Calculated properties

At the PBEsol level, brannerite-type ZnV2O6 (space group C2/m) shows an average volume per atom of 11 Å3/atom. When ZnV2O6 (C2) is measured, the volume is 11.07 Å³/atom (diffraction).
At the r2SCAN+rVV10 level, PbS (space group Pnma) shows an average volume per atom of 26 Å3/atom. Experiment gives PbS (Fm-3m) a volume of 26.15 Å³/atom (diffraction).
At the HSE06 level, KAu3S2 (space group P-3m1) shows an average volume per atom of 30 Å3/atom.
At the r²SCAN level, NbCuB4 (space group P6/mmm) shows an average volume per atom of 9 Å3/atom.
At the r²SCAN level, SrPd3Ga2 (space group P6/mmm) shows an average volume per atom of 18 Å3/atom.
According to r2SCAN+rVV10, CaHf2S4 (space group P2/m) has an average volume per atom of 21 Å3/atom.
At the r²SCAN level, SrCa3Pt (space group Cmmm) shows an average volume per atom of 35 Å3/atom.
At the r2SCAN+rVV10 level, AgCl (space group P63/mmc) shows an average volume per atom of 21 Å3/atom. When AgCl (Fm-3m) is measured, the volume is 21.33 Å³/atom (diffraction).
According to r²SCAN, Na2PdAs2 (space group Cmcm) has an average volume per atom of 23 Å3/atom.
According to LDA, YSbTe (space group P4/nmm) has an average volume per atom of 26 Å3/atom.
According to PBEsol, K2PoF6 (space group P-31m) has an average volume per atom of 19 Å3/atom.
According to r²SCAN, NaLi4CuN2 (space group Immm) has an average volume per atom of 12 Å3/atom.